Simulation summary

At the r2SCAN meta-GGA level, KCr3Se2S3 in C2/m, #12 shows a magnetic moment of 0.33 μ_B/atom.
At the r2SCAN meta-GGA level, Fe5Co3 in P4/mbm shows a magnetic moment of 2.40 μ_B/atom.
At the r2SCAN meta-GGA level, W5Ge3 in I4/mcm, #140 shows a V/N of 15.1 Å³ per atom.
At the r2SCAN meta-GGA level, FeRuF8 in C2/m shows a theoretical Eg (direct) of 1.76 eV.
At the r2SCAN meta-GGA level, scheelite-type HfGeO4 shows a r2SCAN electronic dielectric constant of 4.32.
Experimentally, Eu2SiO4 (orthorhombic, Pnma) has a saturation moment per atom of 1.86 μB (single crystal, 0 K). According to GGA-PBE, Eu2SiO4 in P21/m, #11 has a magnetic moment of 2.00 μ_B/atom.
At the r2SCAN linear response level, Ba4CeMn3O12 in R-3m shows a Weiss constant θ from linear-response Jij of -219 K.
At the HSE06 hybrid DFT level, TaIBr4 in C2/m shows a theoretical Eg (direct) of 2.48 eV.
At the HSE06 hybrid DFT level, elpasolite Cs2NaSmCl6 (remark: 4f levels left out) shows a theoretical Eg (direct) of 6.38 eV.
According to HSE06 hybrid DFT, wurtzite-stannite Cu2CdSiSe4 has a V/N of 22.8 Å³ per atom.
At the HSE06 hybrid DFT level, ScGaTa2O8 in P-4m2 shows a formation energy from the elements of -2.90 eV/atom.
At the r2SCAN+U level, FeO2 in I-42d shows a theoretical bandgap of 0.22 eV.
Measurements on Mn3GaN (Pm-3m) find a volume of 11.85 Å³/atom (diffraction). According to r2SCAN meta-GGA, Mn3GaN in P4/mmm, #123 has a V/N of 12.3 Å³ per atom.
At the r2SCAN+rVV10 level, NbReO5Cl2 in P1, #1 shows a magnetic moment of 0.00 μ_B/atom.
At the r2SCAN meta-GGA level, tetragonal Heusler Rh2MnSb shows a V/N of 15.3 Å³ per atom.
At the r2SCAN meta-GGA level, Cu2Sb-type MnZnSb shows a magnetic moment of 0.00 μ_B/atom.
According to r2SCAN+rVV10, K2SiSe3 in C2/m, #12 has a mass density of 3.15 g cm⁻³, an energy above the convex hull of competing phases of -16 meV per atom and an atomization energy per atom of 3.59 eV/atom.
At the r2SCAN+U level, La2MnGaO6 in P21/c shows a V/N of 12.0 Å³ per atom.
According to r2SCAN meta-GGA, Gd2O2Se in P-3m1 has a shear modulus of 63 GPa and a Young's modulus of 159 GPa.
At the HSE06 hybrid DFT level, Rb4BiSnI3 in R3m shows a theoretical bandgap of 0.46 eV.
Experimentally, As4O6 (monoclinic, P21/c) has a formation enthalpy of -1309.6 kJ/mol (298 K). At the DFT-LDA level, As2O3 in P-1 shows a formation energy from the elements of -1.39 eV/atom.
In experiments on LiFeTiO4 (spinel, Fd-3m), the saturation moment per atom is 0.02 μB (quenched from 1000 °C). According to r2SCAN+U, LiFeTiO4 in P4122 has a largest atomic magnetic moment of 3.80 Bohr magnetons, a net magnetization of 0.00 T and an E(lowest non-FM order) − E(FM) of -17 meV per magnetic atom.
At the GGA-PBE level, HfTa4VO3 in Pmn21, #31 shows a formation energy from the elements of -1.47 eV/atom.
At the HSE06 hybrid DFT level, Cu2AlBS4 in Pmn21 shows a theoretical Eg (direct) of 2.83 eV.
According to r2SCAN with independent particles and HSE06's gap, where absorption reaches 1 per μm, MoSCl in P-1, #2 (gap: HSE06, wavelength: 589, thickness: 500) (remark: by direct transitions alone, 0.41 eV above the indirect gap) has an absorption onset (α = 1 μm⁻¹) of 1.70 eV.
According to r2SCAN meta-GGA, VNiB in Cmcm, #63 has a shear modulus of 163 GPa and a Young's modulus of 405 GPa.
According to GGA-PBE, NaBiS2 in R-3m, #166 has a mass density of 5.02 g cm⁻³, an energy above the convex hull of competing phases of -101 meV per atom and an atomization energy per atom of 3.19 eV/atom.
According to r2SCAN meta-GGA, LiCo4Be2B in I4/mmm has a mass density of 6.31 g cm⁻³, an atomization energy per atom of 4.26 eV/atom and a density of states at the Fermi level of 0.39 per eV per atom.
At the GGA-PBE level, ordered In0.5Al0.5S in C2/c, #15 shows a magnetic moment of 0.00 μ_B/atom.
At the r2SCAN meta-GGA level, GdFe6Sn6 in P6/mmm, #191 shows a magnetic moment of 0.58 μ_B/atom.
According to GGA-PBE, PuNi3-type YIr3 has a formation energy from the elements of -0.58 eV/atom.
At the r2SCAN+U level, Fe2Cr3O12 in Pbcn, #60 shows a theoretical Eg (direct) of 2.28 eV.